Compound  Space group  System  Theory  Remark  Result  measured
fcc La  -  -  PET-OMAD-S (machine-learned potential)  -  longitudinal speed of sound in a polycrystal 2.094 km/s; transverse speed of sound in a polycrystal 0.486 km/s; elastic Debye temperature 51.12 K  Debye temperature 142 K (β, fcc); La (hexagonal, P63/mmc): longitudinal speed of sound 2770 m/s (293 K); La (α, P63/mmc): transverse speed of sound 1540 m/s
beta-Sn  No. 141  -  GFN1-xTB (tight binding)  -  volume 22.3 Å³/atom  volume 27.05 Å³/atom (diffraction)
Li2ClI  No. 122  +1.5% equibiaxial strain in (001)  DFT-r2SCAN  -  lattice constant a 6.030 Å; lattice constant c 11.62 Å; density 2.770 g/cm³; mean distance to the nearest neighbour 2.499 Å; shortest distance from Li to its first shell of neighbours 2.406 Å; longest distance from Li to its first shell of neighbours 2.406 Å  -
Pb5SrTe6  No. 12  +1.5% equibiaxial strain in (010)  MS-B86bl  -  theoretical band gap 1.16 eV  -
YScIn2N4  P2/m  +2.4% biaxial strain in the (001) plane  DFT-HSE06  -  theoretical smallest direct gap 2.750 eV  -
Al2InZnSr  No. 44  at the lattice parameters of SrZnInGa2  N12  -  density of states within about 0.2 eV of the Fermi level 0.274 states/eV per atom  -
CdAu2SiSe2Te2  No. 5  -  DFT-PBEsol  -  density 7.553 g/cm³; mean distance to the nearest neighbour 2.492 Å; lattice constant a 12.55 Å; lattice constant b 6.000 Å; lattice constant c 6.254 Å; β of the conventional cell 117.8 °  -
Pb4SSe2Te  R3m  +1.5% biaxial strain in the (11-20) plane  DFT-r2SCAN  -  lowest optical phonon at the zone centre (negative if imaginary) 25.29 cm⁻¹  -
NaCl-type InSe  -  uniaxial strain ∥ [001]: +3%  r2SCAN-L  -  volume 25.8 Å³/atom  -
Zn2HgTe3  No. 156  -  DD-PBE0  -  theoretical band gap 0.77 eV  -
orthorhombic BaSi2  -  -  CAM-B3LYP  -  theoretical smallest direct gap 4.216 eV  BaSi2 (Pnma): smallest direct gap 1.39 eV (film, 500 nm, 295 K, direct absorption edge from photocurrent spectrum)
Cu3HfSe4  No. 215  -  HSEsol  -  density of states within about 0.4 eV of the Fermi level 0.622 states/eV per atom  -
InK3Br4  No. 139  -  r2SCAN+SOC  -  theoretical band gap 2.64 eV  -
La2SrO2F4  No. 139  -  r2SCAN+D3(BJ)  -  static dielectric constant 80.7  -
Cu2CdSiS2Te2  Fmm2  at 2 GPa  DFT-r2SCAN  -  lattice constant a 8.119 Å; lattice constant b 8.191 Å; lattice constant c 10.88 Å; density 5.387 g/cm³; mean distance to the nearest neighbour 2.336 Å; mean distance from the Si site to its 4 nearest neighbours 2.326 Å  -
Sc3HfAl2C2  P3m1  on the lattice of Sc3HfSn2C2  DFT-r2SCAN  -  mean distance to the nearest neighbour 2.489 Å; mean distance from the Al site to its 12 nearest neighbours 3.240 Å  -
Al3Ti4  No. 139  -  MS0  -  density of states within about 0.2 eV of the Fermi level 1.020 states/eV per atom  -
Ga2BAlN3As  Pm  -  SCAN  doubtful: it includes the strain energy of another functional's geometry  formation energy -0.64 eV/atom  -
CaMgTi2O6  R3  -  DFT-HSE06  -  energy of mixing from MgTiO3 and CaTiO3 in the R-3 structure 10.79 meV/atom  -
Au3Pt2  No. 166  -1% equibiaxial strain in (0001)  DFT-PBEsol  -  volume 16.0 Å³/atom  -
Pd5Ge  No. 155  -  DFT-PBEsol  without LO-TO splitting  highest zone-center phonon 230 cm-1  -
AuScBa2O6  No. 225  -  MACE-MPA-0 (machine-learned potential)  without LO-TO splitting  highest zone-center phonon 638 cm-1  -
BaGa2B2O7  R32  -  r2SCAN+D3(BJ)  -  mean electronic relative permittivity 2.563; long-wavelength refractive index (mean over directions) 1.601; birefringence (extraordinary less ordinary index) -0.038  -
Sn3AlLu2O6  No. 12  -  DFT-PBEsol  -  density 7.691 g/cm³; mean distance to the nearest neighbour 2.089 Å; lattice constant a 5.575 Å; lattice constant b 9.655 Å; lattice constant c 6.910 Å; β of the conventional cell 105.8 °  -
ScPt2Ag  P4/mmm  -  DFT-r2SCAN  -  density of states within about 0.4 eV of the Fermi level 0.181 states/eV per atom  -
Ti4N  No. 65  -  MS-PBEl  -  theoretical band gap 0.00 eV  -
SnBaTe2  No. 166  -  PET-MAD-S 1.6 (machine-learned potential)  -  shear modulus (Hill average) 20.23 GPa; Young's modulus (Hill average) 50.86 GPa; elastic constant C11 58.31 GPa; elastic constant C12 16.30 GPa; elastic constant C13 27.64 GPa; elastic constant C33 55.02 GPa  -
Al4NbZr  No. 216  -  DFT-PBEsol  -  resistivity at 300 K 21.7 μΩ cm  -
B19 TiNi  Pmma  -  vdW-DF-C09  -  mean Fermi velocity 2.720 10⁵ m/s  -
Bi2OS2  No. 129  +3% equibiaxial strain in (110)  MACE-MPA-0+D3(BJ) (machine-learned potential)  -  energy relative to the unstrained cell 17.07 meV/atom; mean in-plane stress, positive in tension 3.919 GPa  -
NiRuW2  No. 123  -  DFT (LDA)  -  volume 13.5 Å³/atom  -
B3As2Sb  No. 119  under +2.25% shear between [001] and [110]  PET-OMAD-S (machine-learned potential)  -  energy relative to the unstrained cell 2.556 meV/atom; shear stress 2.425 GPa  -